Computed values

δ-Pd2Al3 (P-3m1) | DFT-PBE | crystal density: 6.002 g/cc | avg. NN distance r_NN: 2.547 Å | lattice parameter a: 4.249 Å | cell parameter along the c axis: 5.199 Å | mean distance between the palladium site and the 11 closest atoms: 2.707 Å; vs lab value: density 6.132 g/cm³ (X-ray), a = 4.216, c = 5.166 Å (hexagonal, X-ray diffraction)
CaHgBi (F-43m) | DFT-PBEsol | crystal density: 8.174 g/cc | avg. NN distance r_NN: 3.096 Å | lattice parameter a: 7.149 Å | mean distance between the mercury site and the 8 closest atoms: 3.096 Å
HfGeO4 (hafnium germanate) (P-4m2) | DFT-PBEsol | crystal density: 8.355 g/cc | avg. NN distance r_NN: 1.953 Å | lattice parameter a: 3.431 Å | cell parameter along the c axis: 5.322 Å | mean distance between the germanium site and the 4 closest atoms: 1.923 Å
In3Ga2AlAs6 (P3m1) | DFT-PBEsol | crystal density: 5.228 g/cc | avg. NN distance r_NN: 2.520 Å | lattice parameter a: 4.142 Å | cell parameter along the c axis: 20.53 Å | mean distance between the arsenic site and the 4 closest atoms: 2.548 Å
CaNi2As2 (I4/mmm) | DFT-r2SCAN | crystal density: 6.236 g/cc | avg. NN distance r_NN: 2.505 Å | lattice parameter a: 4.056 Å | cell parameter along the c axis: 9.949 Å | mean distance between the nickel site and the 4 closest atoms: 2.342 Å; vs lab value: a = 4.053, c = 9.9 Å
Ni3Cu3Al2 (R-3m) | DFT-PBE | crystal density: 7.295 g/cc | avg. NN distance r_NN: 2.483 Å | lattice parameter a: 4.061 Å | cell parameter along the c axis: 20.11 Å | mean distance between the aluminum site and the 14 closest atoms: 2.662 Å
Ca2TiVO6 (P4/mmm) | DFT-r2SCAN | crystal density: 4.088 g/cc | avg. NN distance r_NN: 2.063 Å | lattice parameter a: 3.812 Å | cell parameter along the c axis: 7.683 Å | mean distance between the calcium site and the 12 closest atoms: 2.703 Å
ordered In0.4Ga0.6As (R3m) | DFT-PBEsol | crystal density: 5.423 g/cc | avg. NN distance r_NN: 2.497 Å | lattice parameter a: 4.125 Å | cell parameter along the c axis: 50.72 Å | mean distance between the arsenic site and the 4 closest atoms: 2.531 Å